Computed values

At the GGA-PBEsol level, L10 NbIr shows an E_form of -0.53 eV/atom.
At the PET-MAD-S 1.6 (machine-learned potential) level, hafnium molybdenum nitride (HfMo3N4) (P-6m2, hexagonal) shows an E_form of -0.67 eV/atom.
According to r²SCAN, TaNbN (P4/nmm) has an E_form of -0.82 eV/atom.
At the PET-OMAD-S (machine-learned potential) level, titanium niobium carbide (Ti3NbC4) (Pm-3m, cubic) shows an E_form of -0.89 eV/atom.
At the LAK level, InBSb2 (P-4m2, tetragonal) shows an E_form of 0.30 eV/atom.
According to GGA-PBEsol, GaAl2Sb2As (I-4m2, tetragonal) has an E_form of -0.19 eV/atom.
At the r²SCAN level, Na2Au intermetallic (I4/mcm, tetragonal) shows an E_form of -0.28 eV/atom.
At the r²SCAN level, tantalum hafnium carbide (Ta3HfC4) (P4/mmm, tetragonal) (remark: doubtful: it includes the strain energy of another functional's geometry) shows an E_form of -0.84 eV/atom.
At the r²SCAN level, GaAl2NP2 (P3m1) shows an E_form of -0.59 eV/atom.
According to r²SCAN, InVNAs (R3m) (remark: doubtful) has an E_form of -0.23 eV/atom.
At the LAK level, sodium niobium oxide (NaNbO2) (P63/mmc, hexagonal) (remark: doubtful: it includes the strain energy of another functional's geometry) shows an E_form of -2.53 eV/atom.
According to GGA-PBE, Sr4Se3O (Pm-3m, cubic) has an E_form of -2.02 eV/atom.
In the lab, Pt3Y (Pm-3m) shows a formation enthalpy of -347.6 kJ/mol (direct synthesis calorimetry). At the r²SCAN level, L12 Pt3Y shows an E_form of -1.07 eV/atom.
At the vdW-DF level, MoPt intermetallic (Pmma, orthorhombic) shows an E_form of -0.30 eV/atom.
At the GGA-PBEsol level, In2AlP2Sb (P3m1, trigonal) shows an E_form of -0.18 eV/atom.
According to GGA-PBEsol, hafnium niobium silicide (HfNbSi2) (P4/mmm, tetragonal) has an E_form of -0.41 eV/atom.
At the GGA-PBEsol level, InYNAs (P3m1, trigonal) shows an E_form of -0.74 eV/atom.
At the GGA-PBEsol level, zinc cadmium oxide (Zn3CdO4) (Pm-3m, cubic) shows an E_form of -1.21 eV/atom.
In experiments on RhAl (Pm-3m), the formation enthalpy is -212.7 kJ/mol (powder, direct synthesis calorimetry). According to revPBE, B2 rhodium aluminide has an E_form of -1.09 eV/atom.
In the lab, TiB2 (P6/mmm) shows a formation enthalpy of -292.9 kJ/mol (298 K). At the PET-OMAD-S (machine-learned potential) level, hexagonal titanium diboride shows an E_form of -1.13 eV/atom.
At the DFT-LDA level, zirconium nickel silicide (ZrNi2Si2) (I4/mmm, tetragonal) shows an E_form of -0.91 eV/atom.
Measurements on ScAg (Pm-3m) find a formation enthalpy of -52.5 kJ/mol, or -0.272 eV/atom. At the PET-OMat-S (machine-learned potential) level, B2 ScAg (Pm-3m, cubic) shows an E_form of -0.28 eV/atom.
At the PET-OMAD-S (machine-learned potential) level, Mo2AsSb (P-6m2, hexagonal) shows an E_form of -0.06 eV/atom.
In experiments on HfN (Fm-3m), the formation enthalpy is -88.2 kcal/mol (B1, 298 K). According to GGA-PBEsol, rock-salt HfN (Fm-3m) has an E_form of -1.87 eV/atom.